ZrOS (P213): theory against experiment

Density: calculated: r2SCAN 4.94 g/cm³; rev-vdW-DF2 4.96 g/cm³; r2SCANh 4.96 g/cm³; PBEsol 5.049 g/cm³; r2SCAN+rVV10 4.98 g/cm³; LDA 5.164 g/cm³; PBE 4.88 g/cm³; HSE06 4.99 g/cm³ | expt.: 4.87 g/cm³ (cubic)
Volume: calculated: SevenNet-l3i5 (machine-learned potential) 15.99 Å³/atom; PET-OMat-S+D3(BJ) (machine-learned potential) 15.4 Å³/atom; PET-MAD-S 1.6 (machine-learned potential) 15.63 Å³/atom; r2SCANh 15.54 Å³/atom; PBE 15.79 Å³/atom; r2SCAN+rVV10 15.48 Å³/atom; rev-vdW-DF2 15.54 Å³/atom; PET-OMAD-S (machine-learned potential) 15.22 Å³/atom; r2SCAN 15.62 Å³/atom; MACE-MPA-0 (machine-learned potential) 15.65 Å³/atom; SevenNet-0+D3(BJ) (machine-learned potential) 15.6 Å³/atom; HSE06 15.44 Å³/atom; LDA 14.93 Å³/atom; PBEsol 15.27 Å³/atom | expt.: 15.40 Å³/atom (diffraction)
Lattice constant a: calculated: PBEsol 5.68 Å; LDA 5.637 Å; PBE 5.744 Å | expt.: 5.7 Å (cubic); 5.696 Å (diffraction); 5.701 Å (single crystal, 295 K, single-crystal X-ray diffraction)